Simulation summary

PbZnSSe (P63mc) by HSE06 => volume 28.7 Å³/atom
NbAu2Co (P4/mmm) by SevenNet-0 (machine-learned potential) (remark: doubtful: it relaxed to a cell whose proportions differ from the given one's by over 8%) => volume 16.2 Å³/atom
BiInKH (P3m1, no. 156) by rev-vdW-DF2 => volume 29.0 Å³/atom
InSmTeSe (R3m, no. 160) by SevenNet-0 (machine-learned potential) => volume 32.6 Å³/atom
FeGaCu2O4 (P-6m2, no. 187) by HSE06 => volume 11.2 Å³/atom
Ti6Fe5Al (Immm), at 8 GPa by r2SCAN => volume 12.7 Å³/atom
Cu3Ni2 (Immm, no. 71) by PBEsol => volume 10.9 Å³/atom
AuAg3La4 (P4/mmm, no. 123), at 2 GPa by PBEsol => volume 25.4 Å³/atom
Ni9Pt2Co (P-3m1, no. 164), +0.5% biaxial strain in the (0001) plane by EAM (force field) => volume 11.3 Å³/atom
Np (P4/nmm, no. 129), +1% biaxial strain in the (001) plane by PBEsol => volume 17.9 Å³/atom [expt.: unstrained Np (Pnma): volume = 19.22 Å³/atom (diffraction)]
TeAsBr (P3m1, no. 156) by vdW-DF-cx => volume 28.1 Å³/atom
C8H12S4 (P-1, no. 2) by PET-OMAD-S+D3(BJ) (machine-learned potential) => volume 10.0 Å³/atom
LiPd8 (I4/mmm, no. 139) by r2SCAN+rVV10 => volume 14.4 Å³/atom
Ni4Ru2WVSi10 (C2, no. 5) by MACE-MPA-0 (machine-learned potential) => volume 14.3 Å³/atom
Sn5Au6 (C2/c, no. 15), -0.75% biaxial strain in the (001) plane by PET-OMat-S (machine-learned potential) => volume 23.3 Å³/atom
AlCo3Nb2 (P4/mmm, no. 123), +3% biaxial strain in the (110) plane by PBEsol => volume 13.2 Å³/atom
MgAg2TeSe4 (Imma), Imma order with 62% unlike pairs by r2SCAN => volume 22.3 Å³/atom
In4SiO8 (C2/m, no. 12), at 8 GPa by WC => volume 11.9 Å³/atom
Al2CuSe4 (R-3m, no. 166) by LDA => volume 22.0 Å³/atom
wolframite InTaO4 (P2/c), -1% uniaxial strain along [100] by PBEsol => volume 12.1 Å³/atom [expt.: unstrained InTaO4 (P2/c): volume = 11.98 Å³/atom (diffraction)]
Ni2Co2Fe (R3m, no. 160) by MACE-MPA-0 (machine-learned potential) => volume 11.2 Å³/atom
W2Nb2S7Te (P3m1, no. 156) by GFN1-xTB (tight binding) => volume 16.6 Å³/atom
RbLiCuAs (P21/m), +2% biaxial strain in the (001) plane by PBEsol => volume 25.6 Å³/atom
Sn3In3Cu4Sb2 (R3m, no. 160) by PBEsol => volume 21.5 Å³/atom
Al12W2NbTi (Pmmm, no. 47), +0.5% uniaxial strain along [100] by PET-OMAD-S (machine-learned potential) => volume 15.2 Å³/atom
rutile VO2 (P42/mnm), -1.2% uniaxial strain along [110] by r2SCAN => volume 9.7 Å³/atom [expt.: unstrained VO2 (P42/mnm): volume = 9.77 Å³/atom (diffraction)]
AlSnGaNi2 (P2/m, no. 10) by r2SCAN => volume 14.9 Å³/atom
Er2CCl2 (P-3m1, no. 164) by rVV10 => volume 21.5 Å³/atom
C5H8F4N2O (C2/c, no. 15) by LDA => volume 8.0 Å³/atom [expt.: volume = 9.04 Å³/atom (93 K, diffraction)]
C5H7N11O6 (P-1), at 3 GPa by PET-OMAD-S+D3(BJ) (machine-learned potential) => volume 8.5 Å³/atom [expt.: C5H7N11O6 (P-1) at ambient pressure: volume = 9.97 Å³/atom (150 K, diffraction)]
PbS (R3m, no. 160) by HSE06 => volume 32.1 Å³/atom [expt.: PbS (Fm-3m): volume = 25.98 Å³/atom (200 K, diffraction)]
Ca2SrTe3 (C2/m, no. 12), C2/m order by MACE-MPA-0 (machine-learned potential) => volume 34.5 Å³/atom